Calculated properties

When intermetallic Mg2Ni3Ga (R-3m) is calculated with r2SCAN, the shear modulus of elasticity is 70.4 GPa, the modulus of elasticity in tension is 178 GPa, the Poisson's ratio is 0.26, the mass density is 6.02 g/cc, the bulk modulus B is 126 GPa and the universal anisotropy is 0.25.

When NaCl-type RaO is calculated with r²SCAN shifted to the HSE06 gap, the E_onset (direct absorption, α = 10/μm) is 4.68 eV, the direct absorption coefficient at 589 nm is 0.00 per μm and the theoretical maximum power conversion efficiency of a 0.5 μm thick solar cell from direct absorption is 1.0 %.

When Ca2IrIn3 (P63/mmc) is calculated with r2SCAN, the L* (CIELAB colour) is 78, the a* value is 1, the b* coordinate in CIELAB colour space is 1 and the chroma C* is 1.

We ran HSE06 on TlMgInCl6 (P-31c) and found that its computed direct band gap is 4.41 eV, its computed SOC-corrected band gap is 4.19 eV and its computed minimum direct band gap with spin-orbit coupling is 4.36 eV.

We ran r2SCAN on the 193Ir nuclear gamma resonance (NGR) spectrum of intermetallic CaRhIr2Ga4 (R-3m) and found that its Ir isomer shift relative to Ir metal is -0.21 mm/s.

We ran r2SCAN on YPt6B2 (yttrium platinum boride) (P6/mmm) and found that its shear modulus of elasticity is 52.8 GPa, its modulus of elasticity in tension is 145 GPa, its Poisson's ratio is 0.38, its mass density is 14.5 g/cc, its bulk modulus B is 194 GPa and its universal anisotropy is 3.7.

When Mn3FeO8 (manganese iron oxide) (P63mc) is calculated with r²SCAN+U, the depth of the other spin channel's band edge below the valence band maximum is 0.22 eV and the opposite-spin conduction band edge above the CBM is 0.90 eV.

We ran r²SCAN+rVV10 on PdGeSe4 (P2/m) and found that its shear modulus of elasticity is 21.6 GPa, its modulus of elasticity in tension is 54.1 GPa, its Poisson's ratio is 0.25, its mass density is 6.07 g/cc, its bulk modulus B is 24.4 GPa and its universal anisotropy is 6.0.

When Mn7Sb10O18Br8 (P-1) is calculated with r²SCAN+U+rVV10, the AFM–PM transition temperature TN is 6.3 K, the mean-field critical temperature is 24 K, the Curie–Weiss θ is -21 K, the spin wave (SW) bandwidth WSW is 2.7 meV and the maximum magnon propagation speed is 0.92 km/s.

We ran r2SCAN on CeRu3Si2 (cerium ruthenium silicide) (P6/mmm) and found that its unscreened free-electron (Drude) plasma energy is 3.51 eV, its lowest principal unscreened plasma frequency is 1.94 eV, its first (lowest) plasmon energy is 17.28 eV, its fraction of incident sunlight absorbed by an opaque specimen is 41 %, its fraction of daylight transmitted by a 10-nm-thick film is 25 % and its energy width ΔE of the hyperbolic window is 0.00 eV.

We ran r²SCAN+rVV10 on TaWSe4 (tantalum tungsten selenide) (P-6m2) and found that its density of states at the Fermi energy including spin-orbit interaction is 0.30 per eV per atom.

We ran r²SCAN+U on MnCrO3 (manganese chromium oxide) (P-1) and found that its Vzz at the Mn nucleus is -2.50 ×10²¹ V/m², its Mn-site field-gradient asymmetry parameter is 0.49, its Mn NQCC (absolute value) is 19.9 MHz, its highest NQR transition frequency for Mn is 5.73 MHz, its Vzz at the Cr nucleus is -0.97 ×10²¹ V/m² and its Cr-site field-gradient asymmetry parameter is 0.82.

We ran r²SCAN+U on SrLa3Ti4O12 (strontium lanthanum titanium oxide) (P1) and found that its mean net atomic charge of Sr from Bader analysis is 1.61 e, its mean net atomic charge of La from Bader analysis is 2.13 e, its mean net atomic charge of Ti from Bader analysis is 2.12 e and its mean net atomic charge of O from Bader analysis is -1.37 e.

When C11H8N2 (Cc) is calculated with r²SCAN+rVV10, the average volume per atom is 9 A^3/atom. Measurements on it find a volume of 9.74 Å³/atom (150 K, diffraction).

We ran r2SCAN on Ca2NiPtP2 (calcium nickel platinum phosphide) (Pmc21) and found that its ε′(633 nm) is 5.5 and its imaginary relative permittivity (2nk) at 633 nm is 19.

When CsNa2LiH4 (Cmcm) is calculated with r²SCAN shifted to the HSE06 gap, the RI (long-wavelength limit) is 1.71, the clamped-ion dielectric permittivity ε(∞) is 2.91, the index of refraction n for 589 nm light is 1.76, the optical anisotropy Δn in the long-wavelength limit is 0.028, the 589 nm birefringence is 0.032 and the Abbe number (νd) is 19.